Simulation summary

tetragonal Au2Bi2O2SSe in P4mm by HSE06+D3(BJ) -> calculated band-gap energy 0.80 eV
cubic MgCoSb in F-43m by DFT-PBEsol -> atomic volume 17.8 Å^3/atom
orthorhombic VCu2 in Cmcm by v2-sregTM -> average DOS within approximately ±0.2 eV of the Fermi level 0.750 states/eV per atom
tetragonal Pt4Pd6LiCu in I4/mmm by DFT-r2SCAN -> formation energy from the elements -0.11 eV per atom
Ga2S2Se in Cc, -1% biaxial strain in the (001) plane by rSCAN -> atomic volume 22.9 Å^3/atom
tetragonal zirconium trialuminide in P4/mmm by DFT-r2SCAN -> atomic volume 17.7 Å^3/atom; vs measured: Al3Zr (I4/mmm): volume 17.28 Å³/atom (diffraction)
hexagonal TiNbAl in P63/mmc by DFT-r2SCAN -> ρ(300 K) 27.2 uOhm cm
rhombohedral HgZn4S4Se in R3m by HISS -> calculated lowest direct band-gap energy E_dir 1.509 eV